{"compound": "Hf2Sn2O", "space_group": "P-3m1", "method": "HISS", "remark": "without LO-TO splitting", "top zone-centre optical mode [1/cm]": 396}
{"compound": "Nb3In", "space_group": "Cmmm", "method": "MS-B86bl", "computed electronic band gap [eV]": 0.00, "experiment": "Nb3In (Pm-3n): band gap 0 eV (a metal, no gap)"}
{"compound": "LaIr3Zn2", "space_group": "P6/mmm", "method": "r2SCAN", "ΔEf [eV per atom]": -0.51}
{"compound": "brookite TiO2", "space_group": "Pbca", "method": "PBEsol", "ε(0)": 64.3, "experiment": "static permittivity 78 (brookite, 298 K, at 1 MHz)"}
{"compound": "trigonal calcium aluminum selenide Ca2Al2Se5", "space_group": "P-3m1", "method": "M06-SX", "computed electronic band gap [eV]": 2.07}
{"compound": "trigonal zinc aluminum tin oxide ZnAl2SnO6", "space_group": "P-3m1", "method": "HSE06+D3(BJ)", "computed Eg^dir [eV]": 0.633, "hole effective mass mh* harmonically averaged over directions [mₑ]": 1.599}
{"compound": "L12 TiPd3", "space_group": "Pm-3m", "method": "PBEsol", "lowest zone-center optical phonon frequency (negative if imaginary) [1/cm]": 143.9}
{"compound": "tetragonal W-Ru-Al-Ga compound WRu3AlGa", "space_group": "I4/mmm", "method": "HSE06", "computed electronic band gap [eV]": 0.00}
{"compound": "rhombohedral Ti3Cr2Si2C7", "space_group": "R3m", "method": "PBEsol", "electronic DOS in a window of about ±0.4 eV centered on the Fermi energy [states/eV per atom]": 0.299, "near-EF spin polarization [%]": 34.93, "max. atomic spin moment ms [Bohr magnetons]": 1.481}
{"compound": "trigonal CPb3", "space_group": "P3m1", "method": "HISS", "electronic DOS in a window of about ±0.4 eV centered on the Fermi energy [states/eV per atom]": 0.309}
{"compound": "Ba3La4O9", "space_group": "R3", "method": "MACE-MPA-0 (machine-learned potential)", "Voigt–Reuss–Hill shear modulus [GPa]": 29.91, "Hill-averaged Young's modulus [GPa]": 80.29, "second-order elastic constant C11 [GPa]": 137.8, "second-order elastic constant C12 [GPa]": 74.71, "second-order elastic constant C13 [GPa]": 47.42, "second-order elastic constant C33 [GPa]": 148.7}
{"compound": "B2 CoGa", "space_group": "Pm-3m", "system": "at 3 GPa", "method": "PET-OMAD-S (machine-learned potential)", "Voigt–Reuss–Hill shear modulus [GPa]": 65.76, "Hill-averaged Young's modulus [GPa]": 177.4, "second-order elastic constant C11 [GPa]": 231.2, "second-order elastic constant C12 [GPa]": 178.1, "second-order elastic constant C44 [GPa]": 118.7, "ν_VRH": 0.349}
{"compound": "triclinic NbS2IBr", "space_group": "P-1", "method": "HSE06+D3(BJ)", "remark": "without LO-TO splitting", "top zone-centre optical mode [1/cm]": 617}
{"compound": "YRu2Ga3", "space_group": "P6/mmm", "method": "MS2", "atomic volume [Å³/atom]": 16.7}
{"compound": "monoclinic rubidium potassium gold arsenide RbKAuAs", "space_group": "P2_1/m", "system": "-2.25% biaxial strain in the (010) plane, other dimensions held", "method": "optB88-vdW", "computed Eg^dir [eV]": 0.969}
{"compound": "rhombohedral titanium platinum nickel germanide Ti2PtNiGe2", "space_group": "R3m", "system": "-1% uniaxial strain along [0001]", "method": "DD-r²SCANH", "computed electronic band gap [eV]": 1.15}
{"compound": "hexagonal Hf-Ag-Zn compound HfAgZn", "space_group": "P-6m2", "method": "PBEsol", "atomic volume [Å³/atom]": 17.0}
{"compound": "rhombohedral Ca-Rh-Zn compound CaRhZn2", "space_group": "R3m", "method": "r2SCAN", "basal-plane resistivity scaling figure of merit (ρ0λ) [10⁻¹⁶ Ω m²]": 12.10, "c-axis resistivity scaling figure of merit (ρ0λ) [10⁻¹⁶ Ω m²]": 28.11}
{"compound": "SnGe3", "space_group": "I-42d", "method": "PET-OMAD-S (machine-learned potential)", "atomic volume [Å³/atom]": 25.5}
{"compound": "TiCu2", "space_group": "P6/mmm", "method": "HSE06", "atomic volume [Å³/atom]": 13.2}
{"compound": "cubic francium cesium silver fluoride Fr2CsAgF6", "space_group": "Fm-3m", "method": "LAK", "remark": "doubtful: it includes the strain energy of another functional's geometry", "ΔEf [eV per atom]": -2.33}
{"compound": "hexagonal La-Hf compound LaHf3", "space_group": "P-6m2", "method": "PBEsol", "atomic volume [Å³/atom]": 23.9}
{"compound": "CsK2ScP2O8", "space_group": "P-3m1", "method": "HSE06", "unit-cell edge length a [angstrom]": 5.501, "c-axis length [angstrom]": 7.981, "calculated density [g/cc]": 3.541, "mean nearest-neighbour (NN) spacing [angstrom]": 1.870, "experiment": "a = 5.484, c = 7.916 Å (293 K, diffraction)"}
{"compound": "monoclinic In3GaTeS3", "space_group": "Pm", "system": "+1.5% biaxial strain in the (001) plane", "method": "PBEsol", "computed electronic band gap [eV]": 0.86}